Experimentally, CuI (F-43m) has a C44 of 18.2 GPa (sphalerite).
Q: What does GGA-PBEsol give for γ-copper(I) iodide (space group F-43m, cubic)?
A: The C33 is 62.3 GPa, the C44 is 24.1 GPa and the C66 is 24.1 GPa.

As measured, Cs2TeI6 (Fm-3m) has an optical gap of 1.59 eV (UV-vis reflectance).
Q: What does B3LYP give for Cs2TeI6 (space group Fm-3m) (on the r2SCAN+rVV10 structure)?
A: The calculated band gap E_g is 2.16 eV.

Q: What does LAK give for sulvanite Cu3VS4 (space group P-43m)?
A: The E_form is -0.75 eV/atom.

Experimentally, In1 Rb1 S2 (C2/c) has a = 11.065, b = 11.064, c = 15.58 Å (single crystal, 153 K, single-crystal X-ray diffraction, on the paper's own axes).
Q: What does r2SCAN0 give for In1 Rb1 S2 (space group C2/c, monoclinic)?
A: The lattice parameter a is 11.128 Å, the b is 11.127 Å, the lattice constant c is 15.651 Å and the angle β between lattice vectors a and c is 100.30 degrees.